First-principles data

According to PBE, CuAu-ordered GaAlN2 (P-4m2, no. 115) ((110)-plane biaxial strain: -1%) has a volume of 11.1 Å³ per atom.
According to PBE, lonsdaleite (carbon) (P6_3/mmc, no. 194) ((0001)-plane biaxial strain: -2%) has a volume of 5.5 Å³ per atom. Experiment gives unstrained C (P63/mmc) a volume of 5.66 Å³/atom (diffraction).
At the PBE+D3(BJ) level, CaHgF4 (Cmmm, no. 65) shows a volume of 16.7 Å³ per atom.
At the PBEsol level, NaCl-type rubidium hydride ((001)-plane biaxial strain: -0.75%) shows a volume of 25.5 Å³ per atom. When unstrained RbH (Fm-3m) is measured, the volume is 27.35 Å³/atom (298 K, diffraction).
At the rSCAN level, cubic Ag2O (Pn-3m) shows a volume of 17.9 Å³ per atom. Experimentally, it has a volume of 17.98 Å³/atom (diffraction).
At the TPSS level, Ti2NbGe6 (C222, no. 21) shows a volume of 15.9 Å³ per atom.
According to PBE, LuFeAl2O6 (P4/mmm, no. 123) (pressure: 2.5 GPa) has a volume of 9.7 Å³ per atom.
At the PBEsol level, Cr3MnAs4 (P2/m, no. 10) shows a volume of 15.2 Å³ per atom.